Simulation summary

Calculations on h-boron nitride with GW (G₀W₀@PBE) yield a calculated Eg^dir of 4.903 eV. In the lab, BN (hexagonal (layered), P63/mmc) shows a smallest direct gap of 6.42 eV (film, 300 K, photocurrent excitation spectroscopy). With optB88-vdW, we obtain for Al5BIn2N8 in P3m1, no. 156 (at 4.5 GPa) a calculated Eg^dir of 1.136 eV. Calculations on W2MoO9 in P-3m1 with HSE06@PBE yield a calculated Eg^dir of 2.117 eV. Calculations on Ge5Se7Sn3Te in Pm, no. 6 (+5.4% shear strain between [100] and [010]) with HSE06@PBE yield a calculated Eg^dir of 0.969 eV.